Simulation summary

Compound	Space group	measured	Method	Remark	Cr spin magnetic moment ms [μ_B]
monoclinic CrS	-	ordered moment 3.4 μB (for Cr, 77 K)	revPBE+D3	D3 may have made this false	3.04
Cr5B3	I4/mcm, tetragonal	-	revPBE+D3	-	0.00
zincochromite (Cr2ZnO4)	-	-	RPBE	-	2.39
spinel Cr2ZnS4	Fd-3m, cubic	-	PBE+U	-	2.91
CrSb2	Pnnm	ordered moment 1.9 μB (orthorhombic marcasite, for Cr, neutron diffraction)	RPBE	-	2.77
GaCr2C	P6_3/mmc, hexagonal	-	RPBE	-	0.86
Cr2SiO4	Fddd, orthorhombic	-	MS2	-	2.73
CaTi2O4-type Cr2MgO4	-	Cr2MgO4 (I41/amd): ordered moment 1.94 μB (for Cr, neutron diffraction)	HSEsol	-	2.37
spinel Cr2CdS4	Fd-3m, cubic	ordered moment 3 μB (normal cubic spinel, single crystal, for Cr, 2 K, SQUID magnetometry)	PBE0	-	2.87
AlB2-type CrB2	P6/mmm, hexagonal	ordered moment 0.5 μB (for Cr, in a cycloidal order, by neutron scattering, on a very thin sample)	r²SCAN+D4	-	1.85
Cr2S3O12	R-3, rhombohedral	-	revTPSS	-	2.37